an estimate of Ce³⁺'s light (r²SCAN+U ΔSCF and a learned potential's force constants) run on dicalcium aluminate (space group Ima2) finished: estimated Stokes shift of the Ce³⁺ emission = 1.07 eV, estimated spectral width of each of the two luminescence bands of trivalent cerium at 300 K = 417 meV
an estimate of Ce³⁺'s light (r²SCAN+U ΔSCF and a learned potential's force constants) run on LiBaGa2AlN4 (space group I4/m) finished: estimated Stokes shift of the Ce³⁺ emission = 0.11 eV, estimated spectral width of each of the two luminescence bands of trivalent cerium at 300 K = 138 meV
an estimate of Ce³⁺'s light (r²SCAN+U ΔSCF and a learned potential's force constants) run on Cs2 H6 Na1 Y1 (space group Fm-3m) finished: estimated Stokes shift of the Ce³⁺ emission = 0.22 eV, estimated spectral width of each of the two luminescence bands of trivalent cerium at 300 K = 294 meV
an estimate of Ce³⁺'s light (PBEsol ΔSCF and a learned potential's force constants) run on gamma-dicalcium silicate, site: Ca2 finished: estimated Stokes shift of the Ce³⁺ emission = 0.31 eV, estimated spectral width of each of the two luminescence bands of trivalent cerium at 300 K = 235 meV
an estimate of Ce³⁺'s light (r²SCAN+U ΔSCF and a learned potential's force constants) run on Al3 Gd2 Na1 O12 Si2 (space group I41/acd) finished: estimated Stokes shift of the Ce³⁺ emission = 0.33 eV, estimated spectral width of each of the two luminescence bands of trivalent cerium at 300 K = 249 meV
an estimate of Ce³⁺'s light (r²SCAN+U ΔSCF and a learned potential's force constants) run on CaSiN2 (space group I-42d) finished: estimated Stokes shift of the Ce³⁺ emission = 0.19 eV, estimated spectral width of each of the two luminescence bands of trivalent cerium at 300 K = 174 meV
an estimate of Ce³⁺'s light (PBEsol ΔSCF and a learned potential's force constants) run on Ba4 H6 Lu3 Na1 O6 (space group P21/c), site: Lu1 finished: estimated Stokes shift of the Ce³⁺ emission = 0.41 eV, estimated spectral width of each of the two luminescence bands of trivalent cerium at 300 K = 346 meV
an estimate of Ce³⁺'s light (r²SCAN+U ΔSCF and a learned potential's force constants) run on La3 O6 Y1 (space group Ibca) finished: estimated Stokes shift of the Ce³⁺ emission = 0.56 eV, estimated spectral width of each of the two luminescence bands of trivalent cerium at 300 K = 321 meV
an estimate of Ce³⁺'s light (PBEsol ΔSCF and a learned potential's force constants) run on yttrium disilicate (space group P21/m) finished: estimated Stokes shift of the Ce³⁺ emission = 0.38 eV, estimated spectral width of each of the two luminescence bands of trivalent cerium at 300 K = 249 meV
an estimate of Ce³⁺'s light (PBEsol ΔSCF and a learned potential's force constants) run on Li2Ba2Mg2Al2GeSiN8 (space group P-4) finished: estimated Stokes shift of the Ce³⁺ emission = 0.16 eV, estimated spectral width of each of the two luminescence bands of trivalent cerium at 300 K = 172 meV
an estimate of Ce³⁺'s light (r²SCAN+U ΔSCF and a learned potential's force constants) run on tetragonal strontium hafnate (space group I4/mcm) finished: estimated Stokes shift of the Ce³⁺ emission = 0.23 eV, estimated spectral width of each of the two luminescence bands of trivalent cerium at 300 K = 190 meV
an estimate of Ce³⁺'s light (r²SCAN+U ΔSCF and a learned potential's force constants) run on Al1 Ba1 Ge1 Li1 Mg1 N4 (space group I-4), site: Ba1 finished: estimated Stokes shift of the Ce³⁺ emission = 0.15 eV, estimated spectral width of each of the two luminescence bands of trivalent cerium at 300 K = 160 meV